Compound & Symmetry & System & Functional & Calculated band gap [eV] & expt. \\
\hline
TiS$_{3}$ (titanium trisulfide) & P2$_{1}$/m, No. 11 & based on the r²SCAN-rVV10 crystal structure & DD-r2SCANH & 1.09 & band gap 1.07 eV (optical absorption) \\
Ce$_{3}$Ga$_{3}$Ge$_{2}$O$_{10}$S$_{3}$ & P-62c, No. 190 & geometry: r2SCAN & LC-ωPBE & 8.93 & - \\